Computed values

[r2SCAN+U+rVV10] AgFeBrCl3 (P1): volume per atom = 27.5 Å^3/atom
[r2SCAN+U] Ba2Co3F10 (C2/m): volume per atom = 13.7 Å^3/atom
[r²SCAN] K3DyV2O8 (P-3m1): volume per atom = 16.3 Å^3/atom [experiment: volume = 16.38 Å³/atom (293 K, diffraction)]
[r²SCAN] Ba2Pd6BAs (R-3m): volume per atom = 19.6 Å^3/atom
[r²SCAN] CoPt (P4/nmm): volume per atom = 13.2 Å^3/atom [experiment: CoPt (P4/mmm): volume = 13.34 Å³/atom (diffraction)]
[r2SCAN+rVV10] Os2O3F7 (P21/c): volume per atom = 12.9 Å^3/atom [experiment: volume = 13.55 Å³/atom (133 K, diffraction)]
[r²SCAN] YSc2Cu4Si4 (Immm): volume per atom = 15.5 Å^3/atom
[r2SCAN+rVV10] C18H14N4O2 (P-1): volume per atom = 9.1 Å^3/atom [experiment: volume = 9.62 Å³/atom (293 K, diffraction)]
[r2SCAN+rVV10] Tl4Ta2Se11 (P-1): volume per atom = 28.1 Å^3/atom [experiment: volume = 28.08 Å³/atom (diffraction)]
[r²SCAN] CrFeAs (P-62m): volume per atom = 14.5 Å^3/atom
[r²SCAN] Pd4PtAgAu2 (P4/mmm): volume per atom = 15.8 Å^3/atom
[r²SCAN] Li4U3TiS8 (R-3m): volume per atom = 20.1 Å^3/atom
[r2SCAN+rVV10] Fr3GaO3 (C2/m): volume per atom = 24.5 Å^3/atom
[r2SCAN+rVV10] Pb2O(OH)I (C2/m): volume per atom = 24.9 Å^3/atom
[r²SCAN] CsCeO(AsO4) (C2/c): volume per atom = 18.0 Å^3/atom
[r²SCAN] Nb2Co2Ni (Immm): volume per atom = 13.6 Å^3/atom